Calculated properties

SiC (Cmmm), at 8 GPa by rev-vdW-DF2 → volume 13.6 Å³/atom; vs measured: SiC (R3m) at ambient pressure: volume 10.35 Å³/atom (diffraction)
Na$_{2}$LiTlCl$_{6}$ (Fm$\bar{3}$m) by DFT (r2SCAN) → volume 26.0 Å³/atom
NbRh$_{2}$Cu (P4/mmm) by SevenNet-0 (machine-learned potential) → volume 14.7 Å³/atom
InGa$_{2}$NAs$_{2}$ (Imm2) by rMS-RPBEl → volume 20.5 Å³/atom
ordered GaP$_{0.5}$As$_{0.25}$Sb$_{0.25}$ (P3m1) by DFT-PBEsol → volume 22.7 Å³/atom
Sc$_{2}$ZnO$_{4}$ (R3m) by MACE-MPA-0 (machine-learned potential) → volume 12.6 Å³/atom
Cd$_{2}$SnPbGe$_{2}$P$_{2}$As$_{2}$ (P1), biaxial ε$_{∥}$ = -1.6%, (100) plane by hybrid DFT (HSE06) → volume 24.0 Å³/atom
Ba2SF2 (P-3m1) by vdW-DF-C09 → volume 24.3 Å³/atom
Ga$_{2}$BN$_{2}$P (Imm2) by PET-MAD-S 1.6+D3(BJ) (machine-learned potential) → volume 11.4 Å³/atom
Ag2ZnSiS4 (Pc) by r²SCAN+D3(BJ)-ATM → volume 20.6 Å³/atom
Ti$_{2}$GaB$_{6}$ (R$\bar{3}$m) by hybrid DFT (HSE06) → volume 8.6 Å³/atom
Cs2KMoBrF5 (I4mm) by HSEsol → volume 23.3 Å³/atom